Computed values

Crystal, Symmetry, System, Method, Result, expt.
PtTiSe2Te2, P-3m1, at 3 GPa, HSE06 hybrid DFT, net spin moment 0.05 μB per atom, -
NiMo, P2/m, -, WC, DOS within ~0.2 eV of E_F 0.862 states/eV per atom, -
rock-salt TiN, Fm-3m, -, r2SCAN meta-GGA, bulk modulus 296 GPa, bulk modulus 277 GPa
R-Nb2O5, C2/m, under uniaxial strain of -1% in the [100] direction, DFT (PBEsol), a-axis length 12.74 Å; b-axis lattice constant 3.839 Å; length of lattice vector c 3.968 Å; calculated density 4.548 g cm⁻³; mean nearest-neighbour distance 1.858 Å; shortest Nb nearest-neighbour distance 1.783 Å, unstrained Nb2O5 (phase not stated): density 4.55 g/cm³
ilmenite SnCdO3, -, +1% isotropic strain within the (10-10) plane, DFT (PBEsol), length of lattice vector c 15.14 Å; calculated density 7.021 g cm⁻³; mean nearest-neighbour distance 2.098 Å; shortest O nearest-neighbour distance 2.062 Å; distance from oxygen to the furthest atom in its first coordination sphere 2.245 Å; strain perpendicular to the (10-10) plane -0.903 %, "unstrained SnCdO3 (R-3): a = 5.453, c = 14.96 Å; unstrained SnCdO3 (perovskite type, Pnma): density 7.615 g/cm³ (X-ray cell volume)"
BN, P-6m2, -, rev-vdW-DF2, theoretical energy band gap 4.28 eV, optical gap 6.04 eV (deep-UV cryogenic micro-photoluminescence of the exciton)
ZnGeHf2P4, I-4, -, PET-MAD-S 1.6 (machine-learned potential), bulk modulus 64 GPa, -
GeSi5N8, Pm, +1.5% biaxial strain in the (001) plane, DFT (PBE), distance from nitrogen to the furthest atom in its first coordination sphere 1.858 Å; strain perpendicular to the (001) plane -1.082 %, -
Ti2Sn3O10, P-421m, -, MACE-MPA-0 (machine-learned potential), lowest zone-center optical phonon frequency (negative if imaginary) -100.8 cm^-1, -
ZrAl2MgO6, P4/mmm, -, DFT (PBEsol), ΔH_f -2.77 eV atom⁻¹, -
GaAlO3, R3c, at 10 GPa, DFT (PBEsol), relative volume change -3.945 %, -
WO3, Pbca, -, DFT-LDA, ΔH_f -2.54 eV atom⁻¹, "WO3 (P21/c): formation enthalpy -200.84 kcal/mol, or -2.1773 eV/atom (298 K)"